Simulation summary

[HSE06] cubic potassium bismuthate (Pn-3): mean atomic volume = 16.7 Å³ per atom
[r2SCAN+rVV10] In2SSe (P63mc): mean atomic volume = 28.0 Å³ per atom
[r²SCAN] O48PSi22Tc (C2): mean atomic volume = 12.6 Å³ per atom
[r²SCAN] Ni2InO4 (nickel indium oxide) (Fd-3m): mean atomic volume = 10.9 Å³ per atom
[r²SCAN] CMgN2Ti2 (P-3m1): mean atomic volume = 9.9 Å³ per atom
[HSE06+D3] AgAlAs4Si2 (I-4): mean atomic volume = 21.4 Å³ per atom
[r²SCAN] MgBe2H6 (magnesium beryllium hydride) (Ibam): mean atomic volume = 9.6 Å³ per atom
[r²SCAN] NiAs-type magnesium telluride (P63/mmc): mean atomic volume = 26.3 Å³ per atom [experiment: MgTe (P63mc): volume = 32.42 Å³/atom (diffraction)]
[HSE06] NaPd2GaSe4 (sodium palladium gallium selenide) (P4/nmm): mean atomic volume = 22.5 Å³ per atom
[r2SCAN+rVV10] Y2Ni12P7 (P-6): mean atomic volume = 12.1 Å³ per atom
[HSE06] Ag2ScAlHf2Se8 (P2221): mean atomic volume = 24.6 Å³ per atom
[r²SCAN] Mo15As11 (molybdenum arsenide) (Cm): mean atomic volume = 17.3 Å³ per atom
[r²SCAN] LuNO2Si (C2/c): mean atomic volume = 12.5 Å³ per atom
[r2SCAN+rVV10] Pb4BiMn5Te10 (lead bismuth manganese telluride) (C2/m): mean atomic volume = 28.9 Å³ per atom
[r²SCAN] TiFeCoSi (titanium iron cobalt silicide) (R-3m): mean atomic volume = 11.5 Å³ per atom
[HSE06] strontium metatantalate (SrTa2O6) (Aea2): mean atomic volume = 13.5 Å³ per atom [experiment: SrTa2O6 (Pnma): volume = 13.12 Å³/atom (diffraction)]